compound; space group; theory; remark; maximum zone-center phonon frequency (no LO-TO splitting) [1/cm]; measured
α-AgGaO2; R-3m; PET-OMat-S+D3(BJ) (machine-learned potential); without LO-TO splitting; 638; highest zone-centre phonon 674 cm⁻¹ (3-layer polytype, powder, Raman)